First-principles data

H2CdO2 (P-3m1); GW (G₀W₀@PBE); calculated minimum vertical band gap: 3.764 eV
Ga2InN3 (#164); HSE06; calculated minimum vertical band gap: 2.229 eV
FeSi-type RuSi; PBEsol; calculated minimum vertical band gap: 0.326 eV; vs measured: band gap 0.26 eV (electrical transport)
Sc2InN3 (P-3m1), +2% uniaxial strain along [0001]; GW (G₀W₀@PBE); calculated minimum vertical band gap: 3.093 eV